DFT results

DFT (r2SCAN) predicts that KGd₅S₆ (P3̄m1, No. 164) has a shear modulus of elasticity of 40 GPa and a Young's modulus E of 101 GPa.
r2SCAN+rVV10 predicts that Sc2InCl2F5 (P4/mmm) has a shear modulus of elasticity of 27 GPa and a Young's modulus E of 71 GPa.
DFT (r2SCAN) gives BaGe2P2 (P42mc) a shear modulus of elasticity of 35 GPa and a Young's modulus E of 86 GPa.
r2SCAN+rVV10 gives RbFe₂Cl₂F₅ (Cmcm, No. 63) a shear modulus of elasticity of 19.2 GPa and a Young's modulus E of 47.8 GPa.
DFT-PBE predicts that palladous oxide (P4₂/m, No. 84) has a shear modulus of elasticity of 53 GPa and a Young's modulus E of 144 GPa.
DFT (r2SCAN) gives Yb₃TlH (Pm3̄m, No. 221) a shear modulus of elasticity of 28.2 GPa and a Young's modulus E of 69 GPa.
DFT (r2SCAN) gives Sc4Ru3Cu4Zn7 (P4/mmm) a shear modulus of elasticity of 52 GPa and a Young's modulus E of 136 GPa.
DFT (r2SCAN) predicts that hexagonal Y₃Si₅ has a shear modulus of elasticity of 63 GPa and a Young's modulus E of 150 GPa.
DFT-PBE gives oP10-chromium tetraboride a shear modulus of elasticity of 263 GPa and a Young's modulus E of 596 GPa.
DFT-PBE predicts that Mo₂Ni₃Ga₂B₂ (Cmmm, No. 65) has a shear modulus of elasticity of 89 GPa and a Young's modulus E of 232 GPa.
DFT (r2SCAN) predicts that platinum trifluoride (R3̄, No. 148) has a shear modulus of elasticity of 17 GPa and a Young's modulus E of 46 GPa.
DFT (r2SCAN) predicts that NaSrSb (P6̄2m, No. 189) has a shear modulus of elasticity of 24 GPa and a Young's modulus E of 57 GPa.
DFT (r2SCAN) predicts that TiCrSi (P6̄2m, No. 189) has a shear modulus of elasticity of 102 GPa and a Young's modulus E of 247 GPa.
DFT (r2SCAN) gives GdYGa₂Al₂ (P6̄m2, No. 187) a shear modulus of elasticity of 56 GPa and a Young's modulus E of 133 GPa.
DFT (r2SCAN) predicts that Eu2CuO4 (I4/mmm) has a shear modulus of elasticity of 72 GPa and a Young's modulus E of 186 GPa.
DFT-PBE gives ZrPd₂Si₂ (I4/mmm, No. 139) (spin-restricted) a shear modulus of elasticity of 56 GPa and a Young's modulus E of 151 GPa.
DFT (r2SCAN) predicts that Ti4FeSi3 (I4/mcm) has a shear modulus of elasticity of 108 GPa and a Young's modulus E of 260 GPa.
DFT-PBE predicts that perovskite LiNiH₃ has a shear modulus of elasticity of 58 GPa and a Young's modulus E of 144 GPa.
DFT (r2SCAN) gives Ti3MoSi8 (C222) a shear modulus of elasticity of 130.7 GPa and a Young's modulus E of 310 GPa.
DFT (r2SCAN) predicts that NbNiB2 (Pnma) has a shear modulus of elasticity of 181 GPa and a Young's modulus E of 446 GPa.
DFT (r2SCAN) predicts that NaN3 (C2/m) has a shear modulus of elasticity of 10 GPa and a Young's modulus E of 27 GPa.
DFT (r2SCAN) predicts that ScMoB₃ (Cmcm, No. 63) has a shear modulus of elasticity of 224 GPa and a Young's modulus E of 517 GPa.
DFT (r2SCAN) predicts that Mg₂AgAu₄Pb (P6₃/mmc, No. 194) has a shear modulus of elasticity of 15 GPa and a Young's modulus E of 41 GPa.
DFT (r2SCAN) predicts that Ti₆SnBSb (P6̄, No. 174) (spin-restricted) has a shear modulus of elasticity of 81 GPa and a Young's modulus E of 202 GPa.
DFT-PBE predicts that MgMnGe (P4/nmm, No. 129) has a shear modulus of elasticity of 51 GPa and a Young's modulus E of 127 GPa.
DFT-PBE predicts that beta-NaFeO2-type magnesium silicon nitride has a shear modulus of elasticity of 105 GPa and a Young's modulus E of 261 GPa. In experiments on it, the shear modulus is 113 GPa (powder) and the Young's modulus is 281 GPa (ceramic).
DFT-PBE predicts that MgIr₃ (P6₃/mmc, No. 194) has a shear modulus of elasticity of 61 GPa and a Young's modulus E of 169 GPa.
DFT (r2SCAN) predicts that Ce₂AsO₂ (P6₃/mmc, No. 194) has a shear modulus of elasticity of 57 GPa and a Young's modulus E of 147 GPa.
r2SCAN+rVV10 gives TlPrTe₂ (R3̄m, No. 166) a shear modulus of elasticity of 20 GPa and a Young's modulus E of 50 GPa.
DFT (r2SCAN) gives Re₂MnNiSi₂ (Cmcm, No. 63) (spin-restricted) a shear modulus of elasticity of 158 GPa and a Young's modulus E of 404 GPa.
DFT (r2SCAN) predicts that Li₂CeAs₂ (P3̄m1, No. 164) has a shear modulus of elasticity of 32.8 GPa and a Young's modulus E of 81 GPa.
DFT-PBE gives tongbaite (trichromium dicarbide) a shear modulus of elasticity of 170 GPa and a Young's modulus E of 434 GPa. Experiment gives Cr3C2 (Pnma) a shear modulus of 182 GPa (polycrystal, ultrasonic interferometry) and a Young's modulus of 370 GPa (orthorhombic).